DFT results

| compound | space group | system | theory | remark | result | expt. |
|---|---|---|---|---|---|---|
| RbKCu2C4 | P-4m2 | 1 + 1 superlattice | HSE06 hybrid DFT | - | onset of strong absorption (10 per μm) 3.626 eV; reflectance at 589 nm 8.723 %; refractive index at 589 nm 1.838; extinction coefficient at 589 nm 0.000; refractive index at 193 nm 1.383; extinction coefficient at 193 nm 0.500 | - |
| NbAs2 (niobium diarsenide) | C2/m | - | DFT (PBEsol) | - | formation energy -0.59 eV per atom | - |
| TiNbC | P3m1 | 3 + 3 superlattice | DFT (PBEsol) | - | volume 13.3 Å³ per atom | - |
| HfSSe | - | sheet | r²SCAN+D3(BJ) | - | lattice constant a 3.688 Å; mean distance to the nearest neighbour 2.580 Å; height between the outermost atoms 2.983 Å | - |
| Ga2In2PAs3 | Pmm2 | - | HSE06 hybrid DFT | - | hole mass (harmonic mean over directions) 0.123 m_e | - |
| TiNb | P-3m1 | 4 + 4 superlattice | MS-B86bl | - | density of states within about 0.4 eV of the Fermi level 1.340 states/eV per atom | - |
| ordered ZnS0.25Se0.75 | I-42m | - | HSE06 hybrid DFT | - | calculated band gap 2.54 eV | - |
| InBr | Fm-3m | - | DFT (PBEsol) | - | volume 34.2 Å³ per atom | InBr (Cmcm): volume = 32.67 Å³/atom (diffraction) |
| LaScPd2InGa | P2/m | 1 + 1 superlattice | r2SCAN meta-GGA | - | density 7.558 g/cm³; mean distance to the nearest neighbour 2.774 Å; lattice constant a 7.028 Å; lattice constant b 4.582 Å; lattice constant c 7.932 Å; β of the conventional cell 90.57 ° | - |
| Zr3CuAuIn | Pmma | 2 + 2 superlattice | PET-MAD-S 1.6 (machine-learned potential) | - | volume 19.6 Å³ per atom | - |
| WBC | P2/m | 1 + 1 superlattice | vdW-DF3-opt1 | doubtful: it includes the strain energy of another functional's geometry | formation energy 0.04 eV per atom | - |
| AuSn4Sb | R-3m | - | DFT (PBEsol) | - | density of states within about 0.4 eV of the Fermi level 0.450 states/eV per atom | - |
| VSnO4 | P-421m | 2 + 2 superlattice | AM05 | - | calculated band gap 0.00 eV | - |
| Al2SeSCl2 | Pm | - | HSE06+D3 | - | onset of strong absorption (10 per μm) 5.464 eV; reflectance at 589 nm 10.63 %; refractive index at 589 nm 1.967; extinction coefficient at 589 nm 0.000; refractive index at 193 nm 2.847; extinction coefficient at 193 nm 0.682 | - |
| Tl2K2SeS | Pmc21 | 1 + 1 superlattice | WC | - | hole mass (harmonic mean over directions) 1.468 m_e | - |
| CuPtAl3 | P2/c | 2 + 2 superlattice | DFT-LDA | doubtful: it includes the strain energy of another functional's geometry | formation energy -0.62 eV per atom | - |
| TiIrRh | P2/c | 2 + 2 superlattice | DFT (PBEsol) | - | bulk modulus 264 GPa | - |
| Pt2Cu3Au3 | P2/m | 1 + 1 superlattice | EAM (force field) | - | bulk modulus 164 GPa | - |
| Sc4Cu2ZnAl | R-3m | - | DFT (PBEsol) | - | calculated band gap 0.00 eV | - |
| MgCdY6Al4 | P4/mmm | 1 + 1 superlattice | DFT (PBEsol) | - | formation energy -0.38 eV per atom | - |
| Cu2C2N2SeS | Pm | 3 + 3 superlattice | HSE06 hybrid DFT | - | electron effective mass 0.49 electron masses | - |
| LaKF4 | P4/mmm | - | HSE06 hybrid DFT | - | calculated band gap 9.09 eV | - |
| Cu4Ge2TeSSe4 | Cm | 1 + 1 superlattice | r2SCAN meta-GGA | - | density 5.552 g/cm³; mean distance to the nearest neighbour 2.363 Å; lattice constant a 6.826 Å; lattice constant b 11.76 Å; lattice constant c 6.523 Å; β of the conventional cell 90.50 ° | - |
| Ti2CO | P4/mmm | - | LAK | - | density of states within about 0.4 eV of the Fermi level 0.449 states/eV per atom | - |